First-principles data

Rh1 S3 Y4 (space group Cmmm, orthorhombic)
functional: r2SCAN
formation enthalpy: -1.9 eV atom⁻¹

CsHgPd2F8 (space group P-1)
functional: r2SCAN
formation enthalpy: -1.7 eV atom⁻¹

K1 S4 Sc1 (space group P4/nbm, tetragonal)
functional: r2SCAN
formation enthalpy: -1.3 eV atom⁻¹

Co5 Rh1 W2 (space group Amm2, orthorhombic)
functional: r2SCAN
formation enthalpy: 0.0 eV atom⁻¹

Au4 Eu1 Pd1 (space group R3m, rhombohedral)
functional: r2SCAN
formation enthalpy: -0.5 eV atom⁻¹

NiRh18Zn10B8 (space group P4/mbm)
functional: r2SCAN
formation enthalpy: -0.4 eV atom⁻¹

Ta5VW6 (space group Immm)
functional: r2SCAN
formation enthalpy: -0.1 eV atom⁻¹

Co2 Fe1 Ge1 (space group P4/mmm, tetragonal)
functional: r2SCAN
formation enthalpy: -0.1 eV atom⁻¹
measured: Co2 Fe1 Ge1 (Fm-3m): formation enthalpy -46 kJ/mol (give or take 0.022, at 298 K, by direct synthesis calorimetry)